Calculated properties

With PBEsol, we obtain for AsLi<sub>2</sub>Na (space group Fm-3m) a B<sub>0</sub> of 36 GPa.
With WC, we obtain for rock salt BrNa (space group Fm-3m) (under uniaxial strain of +1% in the [001] direction) a computed direct gap E<sub>g</sub>,dir of 4.021 eV. Experimentally, unstrained BrNa (NaCl structure, Fm-3m) has a band gap of 7.5 eV (approximate value).
Calculations on Cu2O (space group Pn-3m) (+1% biaxial strain in the (001) plane) with rigid-ion Morse (force field) yield an average volume per atom of 12.9 Å^3/atom. In the lab, unstrained Cu2O (Pn-3m) shows a volume of 12.96 Å³/atom (diffraction).
Calculations on O<sub>2</sub>RbTl (space group R-3m) with PET-MAD-S 1.6 (machine-learned potential) yield a directionally averaged lattice thermal conductivity κ<sub>L</sub> at 300 K of 4.212 W/m-K, a κ<sub>ph</sub>(300 K) perpendicular to the c axis of 4.658 W/m-K, a κ<sub>L</sub> along the c axis at 300 K of 3.319 W/m-K and a direction-averaged lattice contribution to the thermal conductivity at 300 K with every element isotopically pure of 4.229 W/m-K.
With PBEsol, we obtain for Br<sub>3</sub>ClH<sub>4</sub>Sr<sub>4</sub> (space group I4mm) a longitudinal wave speed c<sub>L</sub> in a polycrystal of 4.029 km/s, a transverse wave speed c<sub>T</sub> in a polycrystalline solid of 2.312 km/s and a Debye temperature (elastic) of 279.7 K.
Calculations on NiAs-type PdSb with PBEsol yield a density of states within about 0.2 eV of the Fermi energy of 0.462 states/eV per atom, an average v<sub>F</sub> of 7.593 10⁵ m/s, a directionally averaged bare plasma frequency of 6.779 eV, a basal-plane Drude plasma energy ħω_p of 6.853 eV, a c-axis unscreened plasma energy of 6.630 eV and a product of resistivity and electron mean free path, averaged over directions of 10.14 10⁻¹⁶ Ω m².
With r2SCAN, we obtain for AlNb (space group I4<sub>1</sub>/amd) an average volume per atom of 16.8 Å^3/atom.
Calculations on Sn2SbAs (space group P4/mmm) with PBE (remark: doubtful: the cell and its end members may not have kept one structure) yield a mixing energy relative to SnAs and SnSb in the Fm-3m structure of 37.10 meV atom⁻¹.
With PBEsol, we obtain for Al<sub>2</sub>Ge<sub>2</sub>La (space group P-3m1) (under uniaxial strain of -1% in the [0001] direction) a phonon contribution to the basal-plane electrical resistivity at 300 K of 15.51 uOhm cm, a phonon-limited resistivity along the c axis at 300 K of 94.76 uOhm cm, a λ of 0.335 and a mean free path l<sub>e</sub> of conduction electrons at 300 K of 8.395 nm.
With HSE06@PBE, we obtain for HgK<sub>4</sub>P<sub>2</sub> (space group R-3m) a computed direct gap E<sub>g</sub>,dir of 1.740 eV.
With r2SCAN, we obtain for AlB2-type MgB2 (space group P6/mmm) (-0.8% biaxial strain in the (11-20) plane) an average volume per atom of 9.4 Å^3/atom. Measurements on unstrained MgB2 (P6/mmm) find a volume of 9.68 Å³/atom (diffraction).
Calculations on Au<sub>4</sub>Sc (space group I4/m) with PET-OMAD-S (machine-learned potential) (remark: without LO-TO splitting) yield an ω<sub>max</sub>(Γ) of 218 cm-1.
With r2SCAN, we obtain for C<sub>4</sub>Hf<sub>2</sub>NbTa (space group P4/mmm) a B<sub>0</sub> of 285 GPa.
Calculations on C<sub>3</sub>Ti<sub>2</sub>V (space group I4/mmm) with r2SCAN yield a density of states within about 0.2 eV of the Fermi energy of 0.335 states/eV per atom, a directionally averaged bare plasma frequency of 4.586 eV, a basal-plane Drude plasma energy ħω_p of 4.428 eV, a c-axis unscreened plasma energy of 4.888 eV, a product of resistivity and electron mean free path, averaged over directions of 11.70 10⁻¹⁶ Ω m² and a basal-plane ρλ of 12.04 10⁻¹⁶ Ω m².
With optB88-vdW, we obtain for ZrNCl (space group R-3m) (at 6 GPa) an average volume per atom of 16.0 Å^3/atom. In the lab, ZrNCl (R-3m) at ambient pressure shows a volume of 17.29 Å³/atom (diffraction).
With PBE0, we obtain for SiSn (space group P6<sub>3</sub>mc) (+2.25% (0001) biaxial strain, out-of-plane dimension fixed) a computed direct gap E<sub>g</sub>,dir of 1.163 eV.
Calculations on Ti2RuMo (space group P4/mmm) with PET-OMAD-S (machine-learned potential) (remark: without LO-TO splitting) yield an ω<sub>max</sub>(Γ) of 318 cm-1.
With r2SCAN, we obtain for beta1-AlCu<sub>3</sub> (space group Fm-3m) (external pressure of 10 GPa) a computed electronic band gap of 0.00 eV.
Calculations on omega-Ti (under uniaxial strain of -1% in the [1-100] direction) with PBEsol yield a bulk resistivity at room temperature of 48.9 uOhm cm. In experiments on unstrained Ti (P63/mmc), the resistivity is 42 μΩ cm (bulk).
With LDA, we obtain for IrO2 (space group P42/mnm) (at 6 GPa) an average volume per atom of 10.1 Å^3/atom. As measured, IrO2 (P42/mnm) at ambient pressure has a volume of 10.68 Å³/atom (diffraction).
Calculations on matlockite-type BaFCl (space group P4/nmm) (at 6 GPa) with PET-OMAD-S (machine-learned potential) yield a B<sub>0</sub> of 74 GPa. In experiments on BaFCl (P4/nmm) at ambient pressure, the bulk modulus is 62 GPa.
Calculations on α-H<sub>2</sub>Mg (space group P4<sub>2</sub>/mnm) (external pressure of 7.5 GPa) with HSE06@PBE yield a computed direct gap E<sub>g</sub>,dir of 6.033 eV.
With PBE, we obtain for Ba<sub>3</sub>MgS<sub>4</sub> (space group Pm-3m) a B<sub>0</sub> of 45 GPa.
With r2SCAN, we obtain for B2 AlIr (space group Pm-3m) an average v<sub>F</sub> of 5.069 10⁵ m/s, a directionally averaged bare plasma frequency of 4.330 eV and a product of resistivity and electron mean free path, averaged over directions of 24.38 10⁻¹⁶ Ω m².